r2SCAN gives hexagonal close-packed lutecium a resistivity at 300 K of 51.1 μΩ cm. In experiments on it, the resistivity is 58.2 μΩ cm (hcp, 298 K).
r2SCAN gives AlB2-type scandium diboride (+0.75% shear, axes [11-20] and [1-100]) a resistivity at 300 K of 8.7 μΩ cm. In the lab, unstrained ScB2 (P6/mmm) shows a resistivity of 55 μΩ cm.
PBEsol predicts that PtCu [P-6m2] (fixed AlCu cell) has a resistivity at 300 K of 5.1 μΩ cm.
PBEsol predicts that B2 PdCu [Pm-3m] has a resistivity at 300 K of 4.4 μΩ cm. Experimentally, it has a resistivity of 5.48 μΩ cm (polycrystal, 295 K, resistometry).
r2SCAN gives α-Ti [P63/mmc] (-2.4% biaxial strain in the (0001) plane) a resistivity at 300 K of 42.9 μΩ cm. As measured, unstrained Ti (P63/mmc) has a resistivity of 39 μΩ cm (polycrystal, 273 K, handbook value).
PBEsol predicts that rocksalt lutetium monosulfide [Fm-3m] (remark: doubtful) has a resistivity at 300 K of 21.0 μΩ cm.
r2SCAN predicts that rocksalt yttrium monoarsenide (remark: doubtful) has a resistivity at 300 K of 34.6 μΩ cm.
r2SCAN gives B2 TiRu [Pm-3m] (+3% equibiaxial strain in (110)) a resistivity at 300 K of 6.3 μΩ cm.
PBEsol gives B2 LuAg a resistivity at 300 K of 13.8 μΩ cm.
PBEsol predicts that metallic silver (+1.5% shear, axes [110] and [001]) has a resistivity at 300 K of 1.6 μΩ cm. In the lab, unstrained Ag (Fm-3m) shows a resistivity of 1.62 μΩ cm (bulk).
r2SCAN gives AlB2-type TaB2 [P6/mmm] (+3.6% shear strain between [1-100] and [0001]) a resistivity at 300 K of 12.8 μΩ cm. Measurements on unstrained TaB2 (P6/mmm) find a resistivity of 14 μΩ cm (298 K, probably sintered sample).
PBEsol gives Nb3VN4 [P-6m2] a resistivity at 300 K of 21.1 μΩ cm.